DFT results

Compound  Space group  Case  Method  Remark  Average volume per atom [Å3/atom]  experimental value
tetragonal Mo₂Ir₃Zn  P4/mmm, tetragonal  -  MACE-MPA-0 (machine-learned potential)  -  14.7  -
orthorhombic Ti₂VPt  Ama2, orthorhombic  -  MACE-MPA-0 (machine-learned potential)  -  15.3  -
tetragonal MoNi₉Sb₂  P4/mmm, tetragonal  -  DFT (PBEsol)  -  12.2  -
orthorhombic MgCdHgS₃  C222₁, orthorhombic  -  DFT (r2SCAN)  -  24.6  -
rhombohedral Ta₅In₂C₃  R-3m, rhombohedral  -  PET-OMAD-S (machine-learned potential)  -  14.4  -
Fe3CoPtNi7  Pmm2  -  PET-OMat-S (machine-learned potential)  -  11.5  -
monoclinic C₃H₃BrN₂O₃  P2₁/m, monoclinic  -  r2SCAN+D3(BJ)  -  11.8  -
tetragonal SiGe₇  P-4m2, tetragonal  pressure: 1.5 GPa  DFT (r2SCAN)  -  22.0  -
tetragonal Ba₂AuAg₃Sn₄  P-4m2, tetragonal  -  PET-OMAD-S (machine-learned potential)  -  25.7  -
trigonal ZrTaCSn  P-3m1, trigonal  -  DFT (PBEsol)  -  16.4  -
monoclinic SiO₂ (silica)  P2₁/c, monoclinic  biaxial ε_∥ = -0.75%, (100) plane  non-SCC DFTB (tight binding)  -  15.1  unstrained SiO2 (P3221): volume 12.57 Å³/atom (diffraction)
monoclinic MgVF₆  C2/m, monoclinic  C2/m ordered phase, 100% dissimilar pairs  hybrid DFT (HSE06)  -  13.6  -
monoclinic Hg₂SO₄ (mercurous sulfate)  P2/c, monoclinic  uniaxial strain ε = -2.4% along [010]  rev-vdW-DF2  -  16.9  unstrained Hg2SO4 (P2/c): volume 16.61 Å³/atom (diffraction)
orthorhombic SO₂ (sulfur dioxide)  Aea2, orthorhombic  -  r2SCAN+D3(BJ)  doubtful  16.9  volume 18.45 Å³/atom (143 K, diffraction)
Ta7Cu6  R-3m  +1.5% biaxial strain in the (0001) plane  ADP (force field)  -  15.9  -
monoclinic Rb₂AgTlF₆  C2/m, monoclinic  uniaxial strain ε = +2% along [100]  hybrid DFT (HSE06)  -  18.8  -
rhombohedral K₃Ag₃SbAs  R3m, rhombohedral  pressure: 1.5 GPa  rVV10  -  28.0  -
Ni4VSi3  Cmm2  -  DFT (r2SCAN)  -  11.3  -
C6H9FO4  P212121  at 6 GPa  rVV10  -  7.1  C6H9FO4 (P212121) at ambient pressure: volume 8.98 Å³/atom (150 K, diffraction)
tetragonal HgAl₂Po₄  I-4, tetragonal  biaxial ε_∥ = +2%, (001) plane  hybrid DFT (HSE06)  -  36.2  -
cubic Ba₂SnTiO₆  Fm-3m, cubic  -  PET-MAD-S 1.6 (machine-learned potential)  -  13.4  -
TiMo2S3Se3  Cm  -  rVV10  -  20.2  -
trigonal Pd₂AuTe₆  P-31m, trigonal  biaxial ε_∥ = -1.2%, (0001) plane  DFT (r2SCAN)  -  25.1  -
bcc argon  -  pressure: 2 GPa  PET-OMAD-S+D3(BJ) (machine-learned potential)  -  28.1  -
zinc-blende SiGe  -  -  MACE-MPA-0 (machine-learned potential)  -  21.7  -
orthorhombic Y₄GeBiSe₂  Imma, orthorhombic  -  PET-MAD-S 1.6 (machine-learned potential)  -  26.5  -
orthorhombic BaCuO₂ (barium cuprate)  Cmmm, orthorhombic  -  DFT (r2SCAN)  -  15.3  -
monoclinic Ga₆AlN₂As₅  Cm, monoclinic  -  PET-OMat-S (machine-learned potential)  -  19.6  -
rhombohedral NaCN (sodium cyanide)  R3m, rhombohedral  -  DFT (PBEsol)  -  15.4  -
NbW3S5Te3  P3m1  -  r2SCAN+D3(BJ)  -  20.8  -
kagome iron germanide  -  -  DFT (PBEsol)  -  13.8  FeGe (P213): volume 12.89 Å³/atom (diffraction)
orthorhombic NbFeIrNi  Pmmm, orthorhombic  parallel magnetic moments  DFT (PBEsol)  -  13.0  -